DFT results

Within PBE+D3(BJ), In3TeSeS in Cm, #8 (-1% isotropic strain within the (100) plane) is found to have a cell volume per atom of 30.2 A^3/atom.
Within MACE-MPA-0 (machine-learned potential), SnCdSSe in P4/mmm, #123 (in the PbSnSSe lattice) (remark: without LO-TO splitting) is found to have an ω_max(Γ) of 106 cm-1.
Within PET-OMat-S+D3(BJ) (machine-learned potential), BiTeCl in P63mc (+4.5% biaxial strain in the (0001) plane, other dimensions held) is found to have a strain energy Es of 26.84 meV/atom and a mean in-plane normal stress in the tension-positive convention of 2.653 GPa.
Within DFT-PBE, γ-Ge3N4 in Fd-3m, #227 (remark: doubtful) is found to have a hole effective mass mh* harmonically averaged over directions of 0.946 m₀.
Within DFT-PBEsol, AlW in Cmmm, #65 (remark: doubtful) is found to have a mean carrier speed at the Fermi energy of 6.964 10⁵ m/s.
ordered Sc0.5Ga0.5N in P3m1, #156 was studied in LAK, where its theoretical lowest direct band-gap energy E_dir equals 2.829 eV.
Within DFT-HSE06, a nanosheet of VAlTe4 (remark: not the ground state; doubtful: this k-mesh is coarse for a metal) is found to have a work function of 4.85 eV.
Within DFT-PBEsol, Hg3S2Se in P-3m1, #164 is found to have an enthalpy of formation of -0.09 eV atom⁻¹.
Within PET-OMat-S (machine-learned potential), NbHfO4 in P-4m2, #115 ([001] axis strained uniaxially by -1%) is found to have a strain energy Es of 0.783 meV/atom and a σ (uniaxial, tension positive) of -2.278 GPa.
Ti2IrNiSi2 in P21/m was studied in RPBE (remark: doubtful: it includes the strain energy of another functional's geometry), where its enthalpy of formation equals -0.88 eV atom⁻¹.
A nanosheet of ZrTe2 was studied in DFT-r2SCAN, where its mean density of states in a window of roughly ±0.2 eV centred on EF equals 0.167 states/eV per atom.
Within WC, NiPtCo6 in P-6m2, #187 ([11-20] axis strained uniaxially by -1%) is found to have a theoretical band-gap energy of 0.00 eV.
Within rev-vdW-DF2, ZrN in P63/mmc, #194 ([0001] axis strained uniaxially by +0.5%) is found to have a cell volume per atom of 12.2 A^3/atom. Measurements on unstrained ZrN (Fm-3m) find a volume of 11.99 Å³/atom (diffraction).
CdZnSn2O6 in R3 (+1.2% shear strain between [0001] and [11-20]) was studied in DFT-PBE, where its strain energy Es equals 0.087 meV/atom and its σ_shear equals 0.241 GPa.
NbTi2W3N6 in P3m1 (at 10 GPa) was studied in DFT-r2SCAN, where its cell volume per atom equals 9.8 A^3/atom.
WVO4 in Cmmm (-2.4% uniaxial strain along [100]) was studied in DFT-PBE, where its mean density of states in a window of roughly ±0.2 eV centred on EF equals 0.466 states/eV per atom, its spin polarisation in the vicinity of the Fermi level equals 67.26 %, its maximum site-projected spin moment equals 1.692 Bohr magnetons, its strain energy Es equals 10.32 meV/atom and its σ (uniaxial, tension positive) equals -12.30 GPa.
Within DFT-PBE, Mg2Cd4SeS5 in P3m1, #156 is found to have a theoretical band-gap energy of 1.04 eV.
Within DFT-r2SCAN, AgPtRu2 in P3m1, #156 is found to have a mean density of states in a window of roughly ±0.4 eV centred on EF of 0.666 states/eV per atom.
Within EAM (force field), NiCu4 in C2/m (+3% biaxial strain in the (001) plane) is found to have a cell volume per atom of 12.0 A^3/atom.
Ga4PAs2Sb in Pm, #6 was studied in DFT-PBE, where its compression modulus equals 54 GPa.
PbCaF4 in R-3m, #166 (+1% isotropic strain within the (0001) plane) was studied in WC, where its cell volume per atom equals 15.2 A^3/atom.
Within DFT-PBEsol, PdBaO2 in P4/mmm, #123 is found to have a compression modulus of 114 GPa.
Within PBE0@PBE, K2Te in Fm-3m, #225 (-0.5% isotropic strain within the (110) plane) is found to have a theoretical band-gap energy of 3.55 eV.
Within optB88-vdW, ordered Hf0.25Ti0.75O2 in C222, #21 (+4.5% isotropic strain within the (010) plane) is found to have a theoretical lowest direct band-gap energy E_dir of 1.898 eV.